We ran PBE+U on Zn3BiFeO6 (#8) and found that its lattice constant a is 5.968 Å, its lattice constant b is 3.443 Å, its lattice constant c is 14.36 Å and its β of the conventional cell is 98.00 °. When YCl (R-3m) is calculated with MACE-MPA-0 (machine-learned potential) (remark: doubtful: it includes the strain energy of another functional's geometry), the formation energy is -1.60 eV/atom. We ran PET-OMAD-S (machine-learned potential) on InGaBN3 (P3m1) and found that its volume is 10.8 Å³/atom. When TiMoN2 (#164) (at 5 GPa) is calculated with PBE+SOC, the density of states within about 0.2 eV of the Fermi level is 0.260 states/eV per atom. When GaAl3N4 (#1) (Cm ordering, 42% unlike pairs) is calculated with DFT-PBEsol, the volume is 10.7 Å³/atom. When HfTa2C3 (#71) is calculated with PW91, the density of states within about 0.2 eV of the Fermi level is 0.280 states/eV per atom. When GaAlAsSb (#25) (under uniaxial strain of -2.25% in the [100] direction) is calculated with DFT-PBEsol, the energy relative to the unstrained cell is 3.976 meV/atom and the uniaxial stress, positive in tension is -2.199 GPa. Experimentally, Te (P3121) has a volume of 33.99 Å³/atom (diffraction). When t-tellurium is calculated with r2SCAN+rVV10, the volume is 34.3 Å³/atom. We ran Stillinger-Weber (force field) on Cd2ZnTe3 (#119) and found that its shear modulus (Hill average) is 19.81 GPa, its Young's modulus (Hill average) is 51.95 GPa, its elastic constant C11 is 78.57 GPa, its elastic constant C12 is 26.88 GPa, its elastic constant C13 is 34.35 GPa and its elastic constant C33 is 65.44 GPa. When WPdSi (Cm) is calculated with PET-OMAD-S (machine-learned potential), the lowest optical phonon at the zone centre (negative if imaginary) is 47.51 cm⁻¹. We ran MACE-MPA-0 (machine-learned potential) on inverse Heusler Mn2CoAl and found that its volume is 11.7 Å³/atom. When InGaN2 (#156) is calculated with DFT (LDA), the elastic Debye temperature is 470.0 K. We ran PBE+D3(BJ) on WO2 (P63/mmc) and found that its elastic constant C33 is 58.52 GPa and its elastic constant C44 is 10.46 GPa. When Cd2Zn2S3Se (#156) is calculated with RPBE, the lowest optical phonon at the zone centre (negative if imaginary) is 23.83 cm⁻¹. We ran r2SCAN+D3(BJ) on NbMoS4 (#164) (biaxial ε_∥ = -1.6%, (0001) plane) and found that its volume is 18.1 Å³/atom. When AlBN2 (#187) (at 3 GPa) is calculated with PBE+D3(BJ), the lowest optical phonon at the zone centre (negative if imaginary) is -164.3 cm⁻¹. We ran revPBE on monoclinic aluminium niobate (under uniaxial strain of -2.4% in the [100] direction) and found that its volume is 12.1 Å³/atom. We ran DFT-r2SCAN on SrFeNO2 (#123) (at 7.5 GPa) and found that its net magnetic moment is 0.49 μB/atom. When WMo3Te8 (Pmm2) (-0.8% biaxial strain in the (010) plane) is calculated with TASK, the hole mass (harmonic mean over directions) is 0.663 m_e. When GaAl2As3 (#119) (with the lattice vectors of GaAl2P3) is calculated with HSE06@PBE, the calculated smallest direct gap is 2.226 eV. When AgCuAs2Se2 (#31) is calculated with DFT-PBE, the volume is 24.2 Å³/atom. We ran PET-OMat-S (machine-learned potential) on CrFeNi2P2 (#189) (+3% (0001) biaxial strain, out-of-plane dimension fixed) and found that its energy relative to the unstrained cell is 23.50 meV/atom and its mean in-plane stress, positive in tension is 9.857 GPa. Measurements on unstrained PbBr2 (Pnma) find a band gap of 4.1 eV (8 K, two-photon excitation spectroscopy). When lead(II) bromide (PbBr2) (#64) (biaxial ε_∥ = -0.5%, (001) plane) is calculated with GW (G0W0 from LDA), the calculated smallest direct gap is 3.813 eV. We ran DFT-HSE06 on lacunar spinel V4AlS8 (#216) and found that its net magnetic moment is 0.38 μB/atom.